With r2SCAN+D3(BJ)-ATM, we obtain for C16H8Br8GaS4Se8 (space group C2/c) (+1% uniaxial strain along [001]) a density of electronic states g(E) within roughly 0.4 eV on either side of the Fermi level of 0.069 states/eV per atom.
Calculations on Cs2KVBr6 (space group Fm-3m) (spins alternating (111) planes) with PBEsol (remark: doubtful: the average over energy may be far from the value at the Fermi level itself, and can even change the other way) yield a density of electronic states g(E) within roughly 0.4 eV on either side of the Fermi level of 0.417 states/eV per atom.
Calculations on CsVSe2 (space group No. 15) (no spin) with LDA yield a density of electronic states g(E) within roughly 0.4 eV on either side of the Fermi level of 0.686 states/eV per atom.
Calculations on TaNb3Ni8Cu4 (space group No. 42) (at 2.5 GPa) with MS0 yield a density of electronic states g(E) within roughly 0.4 eV on either side of the Fermi level of 0.548 states/eV per atom.
With LDA, we obtain for CoGaGe (space group Pnma) (-2.25% biaxial strain in the (001) plane) a density of electronic states g(E) within roughly 0.4 eV on either side of the Fermi level of 0.591 states/eV per atom.
With HSE06, we obtain for Mg3Cu2Zn2P4 (space group No. 164) (-2.4% uniaxial strain along [11-20]) a density of electronic states g(E) within roughly 0.4 eV on either side of the Fermi level of 0.032 states/eV per atom.
With optB88-vdW, we obtain for Nb2Sn3Se10 (space group No. 12) (on the lattice of Nb2Sn3S10) a density of electronic states g(E) within roughly 0.4 eV on either side of the Fermi level of 0.342 states/eV per atom.
With vdW-DF-cx, we obtain for Ta2WN3 (space group No. 143) (-4.5% biaxial strain in the (0001) plane) a density of electronic states g(E) within roughly 0.4 eV on either side of the Fermi level of 0.387 states/eV per atom.
Calculations on Fe2TeS6 (space group P42/mnm) (at 5 GPa) with AM05 yield a density of electronic states g(E) within roughly 0.4 eV on either side of the Fermi level of 0.682 states/eV per atom, a degree of spin polarisation around E_F of -15.14 % and a maximum spin magnetic moment on a single atom of 1.314 Bohr magnetons.
With rev-vdW-DF2, we obtain for Zr2Pt2S3Se5 (space group No. 6) a density of electronic states g(E) within roughly 0.4 eV on either side of the Fermi level of 0.146 states/eV per atom.
With LDA, we obtain for Mo2Zr2S5Te3 (space group P3m1) a density of electronic states g(E) within roughly 0.4 eV on either side of the Fermi level of 0.420 states/eV per atom.
With PBEsol, we obtain for V5Ge3 (space group No. 193) (+1% uniaxial strain along [1-100]) a density of electronic states g(E) within roughly 0.4 eV on either side of the Fermi level of 0.971 states/eV per atom, a degree of spin polarisation around E_F of 1.81 %, a maximum spin magnetic moment on a single atom of 0.437 Bohr magnetons, an E(ε) − E(0) of 0.193 meV per atom and a uniaxial stress (+ tensile, − compressive) of 1.107 GPa.
Calculations on NbW2MoS8 (space group Pmm2) (+2.4% shear strain between [001] and [100]) with GFN1-xTB (tight binding) yield a density of electronic states g(E) within roughly 0.4 eV on either side of the Fermi level of 0.390 states/eV per atom, an E(ε) − E(0) of 1.956 meV per atom and a σ_shear of 1.540 GPa.
Calculations on Mn3Si2Te6 (space group No. 163) with PBEsol (remark: not the ground state) yield a density of electronic states g(E) within roughly 0.4 eV on either side of the Fermi level of 0.539 states/eV per atom, a degree of spin polarisation around E_F of -10.42 % and a maximum spin magnetic moment on a single atom of 3.971 Bohr magnetons. Experimentally, it has an ordered moment of 4.55 μB (for Mn, neutron diffraction).
Calculations on SnIn2Se4 (space group No. 166) (R-3m order with 20% unlike pairs) with r2SCAN+rVV10 yield a density of electronic states g(E) within roughly 0.4 eV on either side of the Fermi level of 0.246 states/eV per atom and a ΔE relative to the R-3m ordered structure (40% unlike pairs) of 5.413 meV per atom.
With vdW-DF, we obtain for TiCo6Ge6 (space group No. 191) (-2.25% uniaxial strain along [0001], other dimensions held) a density of electronic states g(E) within roughly 0.4 eV on either side of the Fermi level of 0.860 states/eV per atom, an E(ε) − E(0) of 6.460 meV per atom and a uniaxial stress (+ tensile, − compressive) of -7.164 GPa.
With PBEsol, we obtain for VSnSe3Te (space group No. 12) (on the lattice of VPtSe3Te) a density of electronic states g(E) within roughly 0.4 eV on either side of the Fermi level of 0.618 states/eV per atom, a degree of spin polarisation around E_F of 31.05 % and a maximum spin magnetic moment on a single atom of 0.880 Bohr magnetons.
With optPBE-vdW, we obtain for CaMnO2 (space group No. 123) (spins parallel) a density of electronic states g(E) within roughly 0.4 eV on either side of the Fermi level of 0.265 states/eV per atom, a degree of spin polarisation around E_F of -35.73 % and a maximum spin magnetic moment on a single atom of 3.184 Bohr magnetons.
Calculations on MnFeCo2Pt6 (space group No. 11) with HISS (remark: not the ground state) yield a density of electronic states g(E) within roughly 0.4 eV on either side of the Fermi level of 0.317 states/eV per atom, a degree of spin polarisation around E_F of -13.07 % and a maximum spin magnetic moment on a single atom of 4.360 Bohr magnetons.
With PBEsol, we obtain for LaNi3PtAl6 (space group No. 38) a density of electronic states g(E) within roughly 0.4 eV on either side of the Fermi level of 0.437 states/eV per atom.
With PBEsol, we obtain for Sr2AgBi (space group P4/mmm) (P4/mmm order with 67% unlike pairs) a density of electronic states g(E) within roughly 0.4 eV on either side of the Fermi level of 0.346 states/eV per atom and a relative energy E_rel (reference: Fm-3m ordering) of 58.39 meV per atom.
Calculations on YSc5SiSe3S2 (space group No. 8) with optB88-vdW yield a density of electronic states g(E) within roughly 0.4 eV on either side of the Fermi level of 0.471 states/eV per atom.
With HSE06, we obtain for Ru5Rh (space group No. 12) (-2.4% biaxial strain in the (001) plane) a density of electronic states g(E) within roughly 0.4 eV on either side of the Fermi level of 0.669 states/eV per atom.
With PBEsol, we obtain for RuFeCoGa (space group P4/nmm) a density of electronic states g(E) within roughly 0.4 eV on either side of the Fermi level of 0.663 states/eV per atom, a degree of spin polarisation around E_F of 21.82 %, a maximum spin magnetic moment on a single atom of 2.756 Bohr magnetons and a relative energy E_rel (reference: F-43m ordering) of -24.86 meV per atom.
Calculations on VMo3B4 (space group No. 36) (Cmc21 order with 50% unlike pairs) with r2SCAN-L yield a density of electronic states g(E) within roughly 0.4 eV on either side of the Fermi level of 0.529 states/eV per atom.
With rev-vdW-DF2, we obtain for Hf2ZrSnTe6S2 (space group No. 10) a density of electronic states g(E) within roughly 0.4 eV on either side of the Fermi level of 0.353 states/eV per atom.
With rMS-RPBEl, we obtain for TiAlB4 (space group No. 191) (+3% biaxial strain in the (11-20) plane, other dimensions held) a density of electronic states g(E) within roughly 0.4 eV on either side of the Fermi level of 0.213 states/eV per atom.
Calculations on Zr2WTiTe8 (space group No. 12) (-4.5% biaxial strain in the (100) plane, other dimensions held) with LDA yield a density of electronic states g(E) within roughly 0.4 eV on either side of the Fermi level of 0.563 states/eV per atom.
Calculations on Ti2WSi3C6 (space group No. 156) (on the lattice of Hf2WSi3C6) with r2SCAN yield a density of electronic states g(E) within roughly 0.4 eV on either side of the Fermi level of 0.225 states/eV per atom.
With TM, we obtain for Pd6Au5In (space group No. 10) (remark: doubtful: the average over energy may be far from the value at the Fermi level itself, and can even change the other way) a density of electronic states g(E) within roughly 0.4 eV on either side of the Fermi level of 0.499 states/eV per atom.
With TPSS, we obtain for Sc2Pt8As (space group No. 123) a density of electronic states g(E) within roughly 0.4 eV on either side of the Fermi level of 0.402 states/eV per atom.
With r2SCAN+SOC, we obtain for Ti10Zn8AlGa (space group No. 139) a density of electronic states g(E) within roughly 0.4 eV on either side of the Fermi level of 0.898 states/eV per atom.